First-principles data

According to r²SCAN, NbTaV2Se8 [P-1] has an average bond length from Ta to its 6 closest atoms of 2.552 angstrom.

At the WC level, the point defect V_{Ba}[0] in BaSrZn₂Ge₂ [#187] (24-atom cell) shows a DOS near EF (about ±0.4 eV) of 0.426 states/eV per atom.

At the MACE-MPA-0 (machine-learned potential) level, the point defect V_{O}[0] (site 1 of 2) in NbO₂ [#88] (24-atom cell, O-rich) shows a formation energy of 5.17 eV.

At the r²SCAN level, the point defect V_{Se}[0] (next to 2 Ga and 4 In) in InGaSe₂ [#123] (32-atom cell) shows a DOS near EF (about ±0.4 eV) of 0.304 states/eV per atom.

At the SevenNet-0 (machine-learned potential) level, MnFeCo [#156] shows an elastic modulus C44 of 48.10 GPa, a Poisson's ratio (Voigt–Reuss–Hill average) of 0.393, a longitudinal wave velocity of the polycrystalline aggregate of 7.064 km s⁻¹, an aggregate shear-wave velocity VS of 2.967 km s⁻¹ and an elastic Debye temperature θD of 451.8 K.

According to MACE-MPA-0 (machine-learned potential), the (001) facet of bcc Fe (9.9 Å film) has a surface energy γ of 2.50 J/m^2. Experimentally, Fe (α (bcc), Im-3m) has a mean surface energy of 2.2 J/m².

At the PBE+D3(BJ) level, a freestanding sheet of InGaS₂ [#160] (2 layers) (remark: doubtful) shows a CBM depth below vacuum of 4.27 eV.

According to r²SCAN, a freestanding sheet of ZrSSe [#156] (3 layers) (remark: doubtful) has a CBM depth below vacuum of 5.14 eV.

According to MACE-MPA-0 (machine-learned potential), Sc2AlInO6 [R3] has an aggregate shear-wave velocity VS of 4.153 km s⁻¹ and an elastic Debye temperature θD of 613.5 K.

At the GGA-PBEsol level, Ge2PbC3 [P3m1] shows a DOS near EF (about ±0.4 eV) of 0.210 states/eV per atom.

According to GGA-PBEsol, the (110) facet of NbTe₄ [#124] (9.4 Å film) has an E_vac − EF of 4.13 eV.

At the GGA-PBEsol level, the (001) facet of orthorhombic CrB (8.7 Å film) shows a mean nearest-neighbour (NN) spacing of 1.936 angstrom, a geometric slab thickness excluding atomic radii of 7.250 angstrom and a shortest interatomic contact of 1.743 angstrom.

At the r2SCAN+rVV10 level, a freestanding sheet of SnSb₂Te₄ [#166] (1 layer) shows a calculated E_gap of 0.77 eV.

At the GGA-PBE level, the (100) surface of FeNiB2 [Pmn21] (6.1 Å film) (remark: doubtful) shows a surface energy γ of 2.98 J/m^2.

At the PW91 level, In substituting for Ge in SnGeSi2O8 [Cmmm] (1 in 4) (remark: doubtful: it includes the strain energy of another functional's geometry) shows a substitutional energy of 1.96 eV.

According to GGA-PBE, the (0001) facet of CaMg₂Sb₂ [#164] (14.9 Å film) has a valence band maximum below the vacuum level of 3.62 eV.

According to GLLB-SC, a sheet of PbCdTe2 [R3m] (2 layers) has a calculated E_gap of 1.38 eV.

At the GGA-PBEsol level, the (001) facet of Ni [#225] (10.4 Å film) shows an E_vac − EF of 5.05 eV. When the (001) surface of Ni (Fm-3m) is measured, the work function is 5.22 eV ((001) face).

According to GGA-PBE, the (001) facet of Ta₂V [#69] (19.9 Å film) has a DOS near EF (about ±0.2 eV) of 1.369 states/eV per atom.

According to GGA-PBE, Zr₄C₃N [#221] has a DOS near EF (about ±0.4 eV) of 0.203 states/eV per atom and a ZrN–ZrC mixing energy (Fm-3m endmembers as reference) of -42.94 meV atom⁻¹.

According to optB88-vdW, WMo₃Se₃S₃Te₂ [#6] has a hole eff. mass (directional harmonic avg.) of 1.640 mₑ and a WMo₃Se₆Te₂–WMo₃S₆Te₂ mixing energy (Pm endmembers as reference) of -2.051 meV atom⁻¹.

At the vdW-DF-cx level, Ge substituting for Sb in Bi4Sb2Te9 [P-1] (1 in 4) (remark: doubtful: it includes the strain energy of another functional's geometry) shows a substitutional energy of 0.21 eV.

According to GGA-PBE, the (11-20) facet of Al₂AsSb [#160] (12.7 Å film) has a valence band maximum below the vacuum level of 4.96 eV.

According to GGA-PBEsol, MnVAlB₂ [#12] has a calculated E_gap of 0.00 eV.

According to LDA, the (001) facet of CaI₂ [#58] (6.8 Å film) has a CBM depth below vacuum of 2.67 eV.

At the GGA-PBE level, the (11-20) facet of Au₃AgIn [#156] (4.6 Å film) shows a mean nearest-neighbour (NN) spacing of 2.814 angstrom, a geometric slab thickness excluding atomic radii of 2.817 angstrom and a shortest interatomic contact of 2.803 angstrom.

According to rev-vdW-DF2, NiSi2 [Fm-3m] has a DOS near EF (about ±0.2 eV) of 0.286 states/eV per atom and a mean Fermi velocity ⟨vF⟩ of 6.856 10⁵ m/s.

At the GGA-PBEsol level, the (110) surface of tetragonal LaC2 [I4/mmm] (16.5 Å film) shows a surface energy γ of 0.64 J/m^2.

According to GGA-PBE, the point defect V_{As}[0] (site 2 of 5) in InGa₄As₅ [#8] (30-atom cell) has a mean outward NN displacement Δr around the defect of -0.101 angstrom and a maximum host-atom displacement of 0.686 angstrom.

At the GGA-PBEsol level, MgZnSe₂ [#160] shows an elastic modulus C13 of 35.64 GPa, an elastic modulus C33 of 96.35 GPa and an elastic modulus C44 of 15.99 GPa.

According to GGA-PBEsol, a (10-10) film of NbMo2 (about 12 Å thick ({211} on the underlying cubic axes), with Ta for the outermost Mo) has a mean nearest-neighbour (NN) spacing of 2.674 angstrom, a thickness d from the bottommost to the topmost atom of 10.16 angstrom and a nearest-neighbor distance between a substituted site and the rest of the film of 2.609 angstrom.

At the PW91 level, the (001) facet of YNbO₄ [#13] (7.9 Å film) shows a calculated Eg^dir of 3.630 eV. Experiment gives bulk YNbO4 (C2/c) a band gap of 4.1 eV (powder, absorption edge and luminescence excitation).